{"formula": "CdZnSSe", "sg": "R3m", "xc": "Stillinger-Weber (force field)", "stiffness matrix element C44 [GPa]": 34.42}
{"formula": "tungsten", "xc": "GGA-PBE", "stiffness matrix element C44 [GPa]": 143.5, "Hill-averaged Poisson ratio": 0.290, "speed of sound (longitudinal, polycrystalline) [km s⁻¹]": 5.161, "aggregate shear-wave velocity VS [km s⁻¹]": 2.806, "Debye temperature (elastic) [K]": 368.6, "observed": "C44 160.83 GPa (cubic, single crystal, 297 K), Poisson's ratio 0.28 (polycrystal, 295 K), longitudinal speed of sound 5.41 km/s (bulk (plate) velocity, drawn), transverse speed of sound 2.88 km/s, Debye temperature 400 K (calorimetric, low-temperature limit)"}